How well do first-principles methods describe C3H3O3N7 (P-1)?

Volume: calculated: PET-MAD-S 1.6+D3(BJ) (machine-learned potential) 10.72 Å³/atom; r2SCAN+rVV10 10.41 Å³/atom; HSE06+D3 11.02 Å³/atom; r2SCAN+D3(BJ) 10.66 Å³/atom; rVV10 10.7 Å³/atom | experiment: 10.86 Å³/atom (150 K, diffraction)